Simulation summary

[HSE06] theta-Al2O3: shortest distance from Al to its first shell of neighbours = 1.753 Å, longest distance from Al to its first shell of neighbours = 1.999 Å
[MEAM (force field)] Mn4Ni5 (I4/mmm) (remark: not the ground state): shear modulus (Hill average) = 60.37 GPa, Young's modulus (Hill average) = 161.1 GPa, elastic constant C11 = 254.0 GPa, elastic constant C12 = 101.0 GPa, elastic constant C13 = 133.3 GPa, elastic constant C33 = 212.8 GPa
[PET-OMat-S (machine-learned potential)] Al2Mo2Ti (P4/mbm) (remark: without LO-TO splitting): highest zone-center phonon frequency = 489 cm⁻¹
[r2SCAN] NiPdCo2Ru4 (Amm2) (remark: doubtful): formation energy = 0.2 eV per atom
[OFR2] IrRbSbO6 (P312): density of states within about 0.2 eV of the Fermi level = 0.403 states/eV per atom, spin polarisation near the Fermi level = 55.42 %, largest spin moment on one atom = 1.271 μB
[PBEsol] ZrRu3N4 (Cmmm), at 12 GPa: volume = 10 Å³ per atom
[PBEsol+SOC] NiGeOS (P4/nmm): computed band gap = 0.0 eV
[r2SCAN] Ba2Si3O8 (P21), +0.75% biaxial strain in the (001) plane: lattice constant a = 12.56 Å, lattice constant b = 4.728 Å, lattice constant c = 13.92 Å, density = 3.920 g/cm³, mean distance to the nearest neighbour = 1.775 Å, shortest distance from O to its first shell of neighbours = 1.580 Å [lab value: unstrained Ba2Si3O8 (P21/c): density = 3.93 g/cm³]
[LDA] Hg2Pb4Se5Te (P-3m1): density of states within about 0.4 eV of the Fermi level = 0.203 states/eV per atom
[LDA] beta-PbO2 (P4_2/mnm), (110) in-plane biaxial strain of -0.5%: volume = 14 Å³ per atom [lab value: unstrained PbO2 (P42/mnm): volume = 13.88 Å³/atom (diffraction)]
[DSH] C16H4Cl4N4 (P-1): computed smallest direct gap = 3.181 eV
[LDA] hexagonal ZnS, shear strain of +1.2% between the [1-100] and [11-20] directions: hole mass (harmonic mean over directions) = 0.459 m_e, energy relative to the unstrained cell = 0.296 meV/atom, shear stress = 0.437 GPa [lab value: unstrained ZnS (P63mc): hole mass = 1.4 m_e (along c, top)]
[PBEsol] NbTaSr2N2O4 (P4cc): hole mass (harmonic mean over directions) = 0.507 m_e, energy relative to the I4 order = -1.387 meV/atom
[MACE-MPA-0 (machine-learned potential)] AlZnNSe (R3m): formation energy = -0.6 eV per atom
[HSEsol] In2O3 (Cmc2_1), (001) in-plane biaxial strain of -1.5% (remark: doubtful): hole mass (harmonic mean over directions) = 2.505 m_e
[MACE-MPA-0 (machine-learned potential)] SbB3N2P2 (P3m1) (remark: doubtful: it relaxed to a cell whose proportions differ from the given one's by over 8%; without LO-TO splitting): highest zone-center phonon frequency = 768 cm⁻¹
[r2SCAN] NaBrF2 (R-3m): computed band gap = 1.9 eV
[GW (G0W0 from r2SCAN)] ZnAg2SiSSe3 (Cm): computed smallest direct gap = 1.920 eV
[HSE06+D3] SnSr2I6 (R-3m), 1 GPa: volume = 42 Å³ per atom
[LDA] InAlPSb (P21/m), -1% biaxial strain in the (001) plane: density of states within about 0.2 eV of the Fermi level = 0.341 states/eV per atom
[PET-OMat-S (machine-learned potential)] TiZrHfCo6Si6 (Fmm2): formation energy = -0.7 eV per atom
[r2SCAN] VHf2Si2 (P4/mbm): formation energy = -0.8 eV per atom
[r2SCAN] CaSnN2 (Pmmn): computed smallest direct gap = 1.375 eV [lab value: CaSnN2 (R-3m): band gap = 2.3 eV (UV-vis diffuse reflectance)]
[HSE12] Sn6CoPd (R-3): volume = 23 Å³ per atom